spinel Ga2ZnO4 [Fd-3m]
functional: RPBE
remark: the highest polar mode's
frequency of the q = 0 transverse optical mode: 498 cm-1

full-Heusler MnRu2Si
functional: revTPSS
E_form: -0.6 eV/atom

spinel Rh2CuS4 [Fd-3m]
functional: LAK
atomic volume: 18 Å³ per atom
measured: volume = 16.76 Å³/atom (diffraction)

Ruddlesden-Popper TiSr2O4
functional: optB86b-vdW
atomic volume: 14 Å³ per atom
measured: volume = 13.58 Å³/atom (diffraction)

LiGaS2 [Pna21], on the r2SCAN structure
functional: QSGW
calculated lowest direct bandgap: 5.51 eV
measured: optical gap = 4.02 eV (at 80 K, from a Tauc plot of absorption, on a single crystal)

IrAs3 (iridium arsenide) [Im-3]
functional: revTPSS
rigidity modulus μ of the isotropic aggregate: 88.5 GPa
orientation-averaged Young's modulus: 219 GPa
polycrystalline Poisson's ratio ν: 0.238
C11: 269 GPa
C12: 74.8 GPa
C13: 74.8 GPa

AlVTe2O8 [P21/c]
functional: revPBE+D3
atomic volume: 13 Å³ per atom
measured: volume = 13.05 Å³/atom (298 K, diffraction)

CsCl-type AuCs [Pm-3m]
functional: revTPSS
lattice parameter along the a axis: 4.237 angstrom
measured: a = 4.262 Å (diffraction)